{"compound": "orthorhombic C2NbY", "space_group": "Pnma, no. 62", "method": "r2SCAN", "distance between the nearest niobium and carbon atoms [Å]": 2.14, "distance between the nearest yttrium and carbon atoms [Å]": 2.50}
{"compound": "triclinic Bi5O9Sr", "space_group": "P1, no. 1", "method": "r2SCAN+rVV10", "modulus of rigidity [GPa]": 26.1, "E [GPa]": 68.4, "Poisson's ratio σ": 0.31, "D_calc [g/cm³]": 8.24, "bulk modulus −V(∂P/∂V) [GPa]": 58.9, "universal elastic anisotropy index": 0.89}
{"compound": "orthorhombic N4NpTm2", "space_group": "Pbam, no. 55", "method": "r2SCAN", "remark": "4f levels left out", "calculated E_gap [eV]": 1.01}
{"compound": "monoclinic O2S3Sb2Sr2", "space_group": "C2/m, no. 12", "method": "GW (G0W0 from r2SCAN)", "calculated E_gap [eV]": 1.93, "measured": "O2S3Sb2Sr2 (P21/c): band gap = 2.44 eV (powder, diffuse reflectance)"}
{"compound": "orthorhombic Ba8BiSi6", "space_group": "Pbcn, no. 60", "method": "r2SCAN", "average QTAIM charge of Ba [e]": 1.13, "average QTAIM charge of Si [e]": -1.16, "average QTAIM charge of Bi [e]": -1.93}
{"compound": "Li5NIBr", "space_group": "Imm2", "method": "r2SCAN shifted to the HSE06 gap", "energy at which direct absorption first reaches 1 per micrometre [eV]": 3.60, "calculated absorption onset energy minus bandgap [eV]": 0.22, "energy at which direct absorption first reaches 10 per micrometre [eV]": 4.04, "direct absorption coefficient at 589 nm [per μm]": 0.00, "photovoltaic efficiency limit of a 0.5 μm film from direct optical transitions [%]": 0.8}
{"compound": "triclinic CoFrO8S2", "space_group": "P-1, no. 2", "method": "r2SCAN+U", "absolute local spin moment on Co including SOC [μB]": 3.05}
{"compound": "monoclinic AuTe2Y", "space_group": "Cm, no. 8", "method": "r2SCAN with spin–orbit coupling", "valence-band spin splitting [meV]": 26, "coefficient α of the SOC-induced valence-band spin splitting [eV Å]": 0.84, "magnitude of the conduction-band spin splitting [meV]": 0.00, "linear spin-splitting coefficient of the conduction band [eV Å]": 0.08}